Simulation summary

monoclinic MoAl4 [Cm, No. 8]
functional: PBEsol
shear modulus: 78 GPa
Young's modulus: 192 GPa

(11-21)-oriented trigonal Sr2Cd6In surface [P-3m1, No. 164]
functional: r²SCAN
surface energy: 0.62 J/m2

(011)-oriented triclinic TlTeSe2 surface [P-1, No. 2]
functional: r2SCAN+rVV10
work function: 4.24 eV

trigonal Ba5Cr5O14 [P-3m1, No. 164]
functional: r2SCAN+U
bulk modulus: 110 GPa

orthorhombic Sc6Ni2Cd [Immm, No. 71], wavelength: 267, thickness: 10
functional: r2SCAN, for the best-conducting or the mean polarisation
remark: above a zero of ε1 at 0.54 eV that is too damped to count
energy of the lowest plasmon for the best-conducting or the mean polarisation: 13.01 eV

tetragonal CsCdIn3 [I4mm, No. 107]
functional: r2SCAN+rVV10
volume: 31.1 Å³/atom

CoSn2 [I4/mcm]
functional: time-dependent r2SCAN
main peak of electron energy loss by TDDFT: 16.0 eV

rhombohedral ThH2I2 [R-3m, No. 166]
functional: G0W0@HSE06 with spin-orbit coupling
inversion energy by G0W0 (negative if inverted): 3.24 eV
margin of the class by G0W0: 3.24 eV

(013)-oriented orthorhombic Ca3Cu4Si4 surface [Immm, No. 71]
functional: r²SCAN
surface energy: 1.20 J/m2

AlSnO3 [P-31m]
functional: HSE06
calculated least direct gap: 3.47 eV

triclinic Li4Ni3Ti3Nb2O16 [P1, No. 1]
functional: r2SCAN+U
largest atomic moment: 1.67 μB
magnetisation: 0.00 T
lead of parallel spins over the best other order: -2 meV per magnetic atom

orthorhombic Al2O3 [Pbcn, No. 60]
functional: r²SCAN
formation energy: -3.21 eV/atom
measured: Al2O3 (corundum (α), R-3c): formation enthalpy -399.09 kcal/mol (298 K)

Rb2B2Se7 [C2/c]
functional: HSE06
calculated band gap: 2.81 eV

monoclinic Ca2Nb2O7 [P21, No. 4]
functional: r2SCANh
volume: 12.6 Å³/atom
measured: volume 12.75 Å³/atom (diffraction)

(131)-oriented monoclinic Sc5Se6 surface [C2/m, No. 12]
functional: r2SCAN+rVV10
surface energy: 0.66 J/m2

orthorhombic Ga2Sn2Se5 [Pna21, No. 33]
functional: r²SCAN
shear modulus: 14 GPa
Young's modulus: 36 GPa

K2GeSe4 [P21/c]
functional: AMSET without the carriers' screening of phonons (r2SCAN's bands fitted to HSE06's, with spin-orbit coupling)
share of polar phonons in the pure crystal's scattering of holes at 600 K: 98 %
ratio of the best axis's peak power factor with holes at 600 K by AMSET to the worst axis's at that doping: 2.8
peak power factor with holes at 600 K by AMSET along the best axis: 0.9 μW/(cm K²)
conductivity with 10¹⁹ holes per cm³ at 600 K by AMSET: 0.00 S/cm
mobility with 10¹⁹ holes per cm³ at 600 K by AMSET: 0.0 cm²/(V s)

(10-11)-oriented hcp Tm surface [P63/mmc, No. 194]
functional: r2SCAN+rVV10
surface energy: 1.27 J/m2

tetragonal SmAuGa3 [I4mm, No. 107]
functional: r²SCAN
width of the hyperbolic range of photon energy: 0.00 eV
chroma C*: 3
lightness L*: 83
redness a*: -1
yellowness b*: 3
least plasma energy over polarisations: 3.81 eV

hexagonal BaIn2O4 [P63, No. 173]
functional: r2SCANh, of the electrons alone, at long wavelengths
birefringence: 0.066
refractive index: 1.864

B3 AlSb
functional: r2SCAN+rVV10
lattice thermal conductivity along a at 300 K by the Boltzmann equation in r2SCAN: 56.30 W/(m K)
lattice thermal conductivity along b at 300 K by the Boltzmann equation in r2SCAN: 56.30 W/(m K)
lattice thermal conductivity along c at 300 K by the Boltzmann equation in r2SCAN: 56.30 W/(m K)
free path beyond which half of the heat is carried at 300 K by the Boltzmann equation in r2SCAN: 322.8 nm
mean lattice thermal conductivity with one isotope of each element at 300 K by the Boltzmann equation in r2SCAN: 58.70 W/(m K)
share of the heat-carrying phonons' scattering that is by four-phonon collisions at 300 K by the Boltzmann equation in r2SCAN: 21.2 %
measured: thermal conductivity 60 W/(m K) (sphalerite, 300 K), thermal conductivity 56 W/(m K) (300 K)

tetragonal Mn6Fe7 [I4/mmm, No. 139]
functional: r²SCAN
shear modulus: 58 GPa
Young's modulus: 148 GPa

Pd5TlAs [P4/mmm]
functional: r²SCAN
shear modulus: 52 GPa
Young's modulus: 141 GPa

tetragonal Cd2GeSiP4 [I-4, No. 82], temperature: 900, bands: hse06, carriers: holes, doping: 19
functional: perturbation theory (r2SCAN)
electronic permittivity, as AMSET was given it: 10.2